[PET-OMat-S (machine-learned potential)] Y2GaN3 (P-3m1), at 10 GPa: V/N = 12 Å³/atom
[PET-OMat-S (machine-learned potential)] cubic Ru3Ga (Fm-3m, #225): V/N = 14 Å³/atom
[PET-OMat-S (machine-learned potential)] monoclinic GeSi2O6 (C2, #5), uniaxial [001] strain of -1%: V/N = 14 Å³/atom
[PBEsol] monoclinic Fe3CoMn3 (Cm, #8), (100)-plane biaxial strain: +1% (remark: doubtful): V/N = 10 Å³/atom
[LDA] CdCl2-type NiCl2 (R-3m), at 3 GPa: V/N = 17 Å³/atom [observed: NiCl2 (R-3m) at ambient pressure: volume = 20.31 Å³/atom (diffraction)]
[PBEsol] orthorhombic FeMnPtNi (Pmmm, #47), (001)-plane biaxial strain: +2%: V/N = 12 Å³/atom
[PBEsol] hexagonal Ni6Si2Ge (P-6, #174), at 15 GPa: V/N = 10 Å³/atom
[PBE+D3(BJ)] rhombohedral VSeTe (R3m, #160): V/N = 21 Å³/atom
[PBEsol] tetragonal Bi2O2Se (I4/mmm, #139): V/N = 18 Å³/atom [observed: volume = 18.49 Å³/atom (diffraction)]
[PW91] trigonal InB2N3 (P3m1, #156), uniaxial [0001] strain of -3.6%: V/N = 9 Å³/atom
[MACE-MPA-0 (machine-learned potential)] monoclinic Y2C2N4O (C2/c, #15): V/N = 13 Å³/atom
[PBE+D3(BJ)] orthorhombic ordered Cd0.5Zn0.5S0.5Se0.5 (Pmm2, #25), at 1.5 GPa: V/N = 23 Å³/atom
[GFN1-xTB (tight binding)] hcp Cu: V/N = 14 Å³/atom [observed: Cu (Fm-3m): volume = 11.81 Å³/atom (diffraction)]
[PBE] orthorhombic ordered Cs1.5Rb1.5OBr (Fmmm, #69): V/N = 38 Å³/atom
[MACE-MPA-0 (machine-learned potential)] tetragonal ordered Hg0.5Cd0.5BaO2 (P4/mmm, #123): V/N = 21 Å³/atom
[PBEsol] orthorhombic InAl5P2As4 (Pmm2, #25), (010)-plane biaxial strain: -1.2%: V/N = 23 Å³/atom
[PBEsol] HfGeO4 (I-4m2), at 6 GPa (remark: doubtful): V/N = 12 Å³/atom [observed: HfGeO4 (I41/a) at ambient pressure: volume = 10.34 Å³/atom (diffraction)]
[PBEsol] trigonal Hg6S3SeTe2 (P3m1, #156): V/N = 29 Å³/atom
[PBE] monoclinic Pt3PdGeSi3 (Pm, #6): V/N = 16 Å³/atom
[PET-OMat-S (machine-learned potential)] orthorhombic InSbPAs (Pmm2, #25) (remark: doubtful: it relaxed to a cell whose proportions differ from the given one's by over 8%): V/N = 25 Å³/atom
[PET-MAD-S 1.6 (machine-learned potential)] orthorhombic K2SnAs2 (Ibam, #72): V/N = 34 Å³/atom
[PBEsol] trigonal Al3NPAs (P3m1, #156), (0001)-plane biaxial strain: -1%: V/N = 17 Å³/atom
[SevenNet-0 (machine-learned potential)] HfTiO4 (Pmmn), at 8 GPa: V/N = 10 Å³/atom
[PET-OMat-S (machine-learned potential)] tetragonal Ni2NCl (P-4m2, #115): V/N = 13 Å³/atom